AgHg2LuSe2S2 [Cm, monoclinic] | DFT (PBEsol) | volume: 26.2 Å³/atom
HgAs4Sb4S [R3m, rhombohedral] | PET-OMat-S (machine-learned potential) (remark: doubtful: it relaxed to a cell whose proportions differ from the given one's by over 8%) | volume: 36.0 Å³/atom
lithium telluride [P4/nmm, tetragonal] | DFT (PBEsol) | volume: 20.7 Å³/atom [lab value: Li2Te (Fm-3m): volume = 22.93 Å³/atom (diffraction)]
LiScI4 [P2/m] | rVV10 | volume: 34.4 Å³/atom
HfGe2N4 [I-42d, tetragonal] | r2SCAN meta-GGA | volume: 11.7 Å³/atom
cubic perovskite BaMoO3 | TPSS | volume: 13.3 Å³/atom
Sr2La2O2S3 [C2/m, monoclinic] | r2SCAN meta-GGA | volume: 25.3 Å³/atom
BaPb2SrO4 (barium lead strontium oxide) [Cmmm, orthorhombic] | DFT (PBEsol) | volume: 17.9 Å³/atom
Mg2Hg2SSe3 [P3m1, trigonal] | r2SCAN meta-GGA | volume: 27.0 Å³/atom
intermetallic Ca3Mg3Ag5Au [Cm, monoclinic] | r2SCAN meta-GGA | volume: 22.7 Å³/atom
intermetallic CaAg2In [I4/mmm, tetragonal] | HISS | volume: 22.0 Å³/atom
lithium aluminum telluride [P-3m1, trigonal] | PET-MAD-S 1.6 (machine-learned potential) | volume: 24.4 Å³/atom